Simulation summary

hybrid DFT (HSE06) gives the (110) face of La$_3$NPBi (P2$_1$/m) (7.7 Å film) a theoretical band gap E$_g$ of 0.92 eV.
hybrid DFT (HSE06) gives the (001) face of ScAgTe$_2$ (P$\bar{4}$2$_1$m) (13.7 Å film) a theoretical band gap E$_g$ of 1.53 eV.
hybrid DFT (HSE06) predicts that Hf$_3$Co$_2$Au$_3$ (P$\bar{6}$2m) has a theoretical band gap E$_g$ of 0.00 eV.
hybrid DFT (HSE06) gives the (11$\bar{2}$0) face of ordered In$_{0.5}$Ga$_{0.5}$P$_{0.75}$As$_{0.25}$ (P3m1) (6.0 Å film) a theoretical band gap E$_g$ of 1.68 eV.
DFT-PBEsol predicts that Co$_3$Ge$_4$ (C2/m) has a theoretical band gap E$_g$ of 0.00 eV.
Experiment gives MoSSe (P3m1) an optical gap of 1.68 eV (film, 1 layer, photoluminescence). r²SCAN+D3(BJ) predicts that a sheet of MoSSe (Pnnm) (2 layers) has a theoretical band gap E$_g$ of 1.30 eV.
WC predicts that the (010) face of ordered Sn$_{0.4}$Si$_{0.2}$Ge$_{0.4}$ (C2/m) (5.7 Å film) has a theoretical band gap E$_g$ of 0.00 eV.
WC predicts that the (010) face of MgTiAu$_4$ (Cmmm) (8.6 Å film) has a theoretical band gap E$_g$ of 0.00 eV.
hybrid DFT (HSE06) gives ZrMoO4 (Cmmm) (remark: doubtful) a theoretical band gap E$_g$ of 0.22 eV.
Experiment gives YScO3 (phase not stated) a band gap of 5.8 eV (film, co-sputtered on Ge). DFT (r2SCAN) gives the (10$\bar{1}$1) face of yttrium scandate (R$\bar{3}$) (9.1 Å film) a theoretical band gap E$_g$ of 3.53 eV.
DFT-PBEsol gives the (010) face of Pb$_2$CdSeTe$_2$ (Imm2) (9.3 Å film) a theoretical band gap E$_g$ of 0.37 eV.
HISS gives the (11$\bar{2}$0) face of Ga$_2$Al$_2$N$_3$P (R3m) (6.5 Å film) a theoretical band gap E$_g$ of 2.42 eV.